## Li₃MgGa₂ [P6₃/mmc], (0001)-oriented surface
r2SCAN results
vacuum work function: 3.0 eV

## AgHg2GaS4 [Pmn21]
HSE06 results
computed direct gap E_g^dir: 1.28 eV
ρ_calc: 6.15 g/cm3
ΔE vs. competing phases: 1 meV atom⁻¹

## Hf3PdC [Cmcm]
r2SCAN results
phonon mean free path at 50% cumulative lattice thermal conductivity at room temperature (BTE, r2SCAN): 28.3 nm
τ_4ph⁻¹/τ_tot⁻¹ for heat-carrying modes (r2SCAN-BTE, T = 300 K): 5.6 %

## hafnon (HfSiO₄), carriers: holes
HSE06 results
HSE06 hole effective mass along the lightest direction: 1.79 m0
largest eigenvalue of the HSE06 hole effective mass tensor: 5.98 m0
assured DOS mass m_d* for holes from HSE06: 3.36 m0
HSE06 hole complexity factor: 1.7
assured p-type complexity factor at the HSE06 level: 1.7
min[E_VB1(k) − E_VB2(k)] for the top two valence bands near the VBM (HSE06): 0.15 eV

## orthorhombic Cu₂CdGeS₄
r2SCAN+D4 results
enthalpy of formation: -0.5 eV/atom

## Na₂LaYF₈ [I4̄]
HSE06 results
computed VBM–CBM gap: 9.3 eV

## Gd₃GaO₆ [Cmc2₁], temperature: 300, mass of: Ga, mass: 27.0
Boltzmann equation in r2SCAN, with Ga's mass set to 27 results
r²SCAN BTE mode-averaged phonon linewidth normalized by frequency at room temperature with mass substitution on one element: 2.00 %
wave-like tunneling fraction of the lattice thermal conductivity at room temperature from the Boltzmann transport equation in r2SCAN with the mass of one element altered: 7.00 %
r2SCAN BTE 4ph share of heat-carrying phonon scattering at room temperature with mass substitution on one element: 6.0 %
phonon mean free path at 50% cumulative lattice thermal conductivity at room temperature (BTE, r2SCAN, one element's mass changed): 66.4 nm

## KYW₂O₈ [C2/m]
HSE06 results
mean atomic volume: 13 Å³ per atom
lab value: KYW2O8 (C2/c): volume 13.10 Å³/atom (diffraction)

## Dy₂MgReO₆ [P2₁/c], temperature: 300
Boltzmann equation in PET-OMat, on a structure that the potential relaxed and DFT didn't results
remark: without scattering by spins
c-axis phonon thermal conductivity κ_ph at room temperature (Boltzmann transport equation, MLFF): 2.78 W/m-K

## In₂As₂Te₅ [P3̄m1], (0001)-oriented surface
r2SCAN+rVV10 results
γ_surf: 0.2 J/m2

## CuAlTeSe [Cc], (20-1) surface
r2SCAN results
γ_surf: 0.4 J/m2

## β-PbO
r2SCAN+rVV10 results
mean atomic volume: 19 Å³ per atom
lab value: volume 19.22 Å³/atom (diffraction)

## Cu₂MgSiTe₄ [I4̄2m]
an optimally tuned hybrid with spin-orbit coupling results
computed VBM–CBM gap: 1.7 eV

## Ga2VO4 [Imma]
r2SCAN results
largest atomic magnetic moment: 2.08 Bohr magnetons
spontaneous magnetization: 0.00 T
energetic preference for ferromagnetism over the lowest-lying alternative ordering: -115 meV per magnetic atom

## YPtF₇ [P2₁/c]
r2SCAN0 results
remark: without LO-TO splitting
ω_max(Γ): 695 1/cm

## Cd3ZnSe4 [I-42m]
r2SCAN results
enthalpy of formation: -0.8 eV/atom

## CaPdGa [Pnma], (201)-oriented surface
r2SCAN results
vacuum work function: 3.2 eV

## ZrFe₃Ge₂ [P6₃/mmc]
r2SCAN results
photon-energy span of the hyperbolic band: 0.00 eV
chroma C*: 7
lightness L*: 78
a* value: 2
colour coordinate b*: 7
minimum ħω_p over polarizations: 2.91 eV

## CsSmTe₂ [P6₃/mmc]
r2SCAN+rVV10 results
mean atomic volume: 40 Å³ per atom

## ZnPt₃O₆ [Cmmm]
HSE06 results
remark: without LO-TO splitting
ω_max(Γ): 777 1/cm

## Zr₄GeSb₃ [Pm3̄m]
r2SCAN results
ρ_calc: 6.97 g/cm3
ΔE vs. competing phases: 145 meV atom⁻¹
E_coh: 4.97 eV/atom
electronic DOS g(E_F): 0.58 per eV per atom

## Cu2MgSiS4 [Pmn21]
AMSET without the carriers' screening of phonons (r2SCAN's bands fitted to HSE06's, with spin-orbit coupling) results
Fröhlich scattering fraction for electrons in the impurity-free crystal at 600 K: 90 %
thermoelectric power factor (PF) anisotropy ratio, best/worst axis, with electron doping optimised for the best axis (AMSET, T = 600 K): 6.4
maximum n-type power factor along the best axis at 600 K (AMSET): 20.5 μW/(cm K²)
electrical conductivity σ calculated with AMSET for 10¹⁹ cm⁻³ electron doping at 600 K: 58 S/cm
μ_e (n = 10¹⁹ cm⁻³, 600 K, AMSET): 36 cm2/V·s

## Zn₃Se₂S [Cc]
HSE06 results
computed direct gap E_g^dir: 2.74 eV

## Ir₂InB₂ [I4/mmm], (105)-oriented surface
r2SCAN results
γ_surf: 1.4 J/m2